Computed values

According to CHGNet 0.3.0+D3(BJ) (machine-learned potential), matlockite-type BiIO has a cell volume per atom of 24.6 A^3/atom. Experimentally, BiIO (P4/nmm) has a volume of 24.34 Å³/atom (295 K, diffraction).
According to PBE, rhombohedral Ge2SeTe (R-3m) has a cell volume per atom of 24.9 A^3/atom.
According to LDA, tetragonal BaHf2O6Sr (P4/mmm) has a cell volume per atom of 13.6 A^3/atom.
At the r²SCAN level, orthorhombic F2GeO4V2 (Pnma) shows a cell volume per atom of 11.3 A^3/atom. Experimentally, it has a volume of 11.33 Å³/atom (diffraction).
According to PBE, orthorhombic B2FePt (Amm2) has a cell volume per atom of 9.5 A^3/atom.
According to PBEsol, tetragonal AuCu2 (I4/mmm) has a cell volume per atom of 13.3 A^3/atom.
According to optB86b-vdW, rhombohedral GaInN2 (R3m) has a cell volume per atom of 13.6 A^3/atom.
At the LDA level, trigonal MoP3TaW (P3m1) (+3% uniaxial strain along [0001]) shows a cell volume per atom of 14.5 A^3/atom.
According to PET-OMat-S (machine-learned potential), Sc2TaNbN4 (P3m1) has a cell volume per atom of 11.0 A^3/atom.
According to PBEsol, FeB-type BMn (Pnma) has a cell volume per atom of 8.1 A^3/atom. Experimentally, it has a volume of 8.58 Å³/atom (diffraction).
At the MACE-MPA-0 (machine-learned potential) level, α-cristobalite GeO2 (P41212) (-1% biaxial strain in the (001) plane) shows a cell volume per atom of 15.8 A^3/atom. In the lab, unstrained GeO2 (P42/mnm) shows a volume of 9.20 Å³/atom (diffraction).
According to r²SCAN, hexagonal Ti5Zr (P-6m2) (at 20 GPa) has a cell volume per atom of 15.9 A^3/atom.
At the PET-OMat-S+D3(BJ) (machine-learned potential) level, Ge2N2O (Cmc21) shows a cell volume per atom of 13.8 A^3/atom. Experimentally, it has a volume of 13.68 Å³/atom (diffraction).
At the PBE level, K3Cl2Br (Immm) shows a cell volume per atom of 34.2 A^3/atom.
At the Stillinger-Weber (force field) level, monoclinic Cd3STe2 (Cm) shows a cell volume per atom of 30.7 A^3/atom.
At the PBE level, cubic HfO4Sn (F-43m) shows a cell volume per atom of 30.5 A^3/atom.
At the PBEsol level, LaIrIn5 (P4/mmm) (+1.6% biaxial strain in the (001) plane) shows a cell volume per atom of 24.0 A^3/atom.
According to PBEsol, Ir2Si (P63/mmc) (at 10 GPa) has a cell volume per atom of 13.1 A^3/atom.
According to PBE, orthorhombic AsCrMo2 (I222) has a cell volume per atom of 14.8 A^3/atom.
According to PET-MAD-S 1.6 (machine-learned potential), cubic PtSi (P213) has a cell volume per atom of 14.9 A^3/atom. As measured, PtSi (Pnma) has a volume of 14.79 Å³/atom (diffraction).
According to PET-OMat-S (machine-learned potential), monoclinic O8SiSn3 (P2) has a cell volume per atom of 11.2 A^3/atom.
At the PBEsol level, NiO (R-3m) (-1.2% biaxial strain in the (11-20) plane) shows a cell volume per atom of 8.6 A^3/atom. In experiments on unstrained NiO (Fm-3m), the volume is 9.08 Å³/atom (diffraction).
According to PET-OMAD-S+D3(BJ) (machine-learned potential), monoclinic CdMgTe4Zn2 (Pm) has a cell volume per atom of 29.6 A^3/atom.
At the LDA level, orthorhombic O4Sn3Zn (Pmm2) (Pmm2 order with 45% unlike pairs) shows a cell volume per atom of 16.7 A^3/atom.